Simulation summary

monoclinic NbTaAl6 [#12] | WC | electronic density of states near the Fermi level (within about 0.2 eV) 0.141 states/eV per atom
rhombohedral TiTa3NbC5 [#160], -3% uniaxial strain along [0001] | WC | electronic density of states near the Fermi level (within about 0.2 eV) 0.284 states/eV per atom
cryolite-type Na3ScCl6, -0.8% biaxial strain in the (001) plane | DFT-HSE06 | theoretical lowest direct bandgap 5.709 eV
rocksalt CsF, +3% biaxial strain in the (001) plane | DFT-PBEsol | calculated density 4.601 g/cm³ | mean nearest-neighbor separation 2.925 angstrom | shortest F–neighbor distance in the first coordination shell 2.925 angstrom | longest F–neighbour distance in the first coordination sphere 3.061 angstrom | out-of-plane strain normal to (001) -1.599 %; vs lab value: unstrained CsF (Fm-3m): density 4.64 g/cm³ (single crystal)
demicheleite-(Br) (BiSBr) [#62] | PBE+D3(BJ) | mean atomic volume 27 Å³/atom; vs lab value: volume 26.00 Å³/atom (diffraction)
tetragonal Mn2Co3Ni3 [#115] | DFT-PBE (remark: doubtful) | electron spin polarization in an energy window around E_F 12.92 %
orthorhombic Pb2SSe [#38] | rev-vdW-DF2 | electron effective mass 0.14 mₑ
hexagonal Ga2SeS [#186], -1% biaxial strain in the (0001) plane | PBE+D3(BJ) | electron effective mass 0.45 mₑ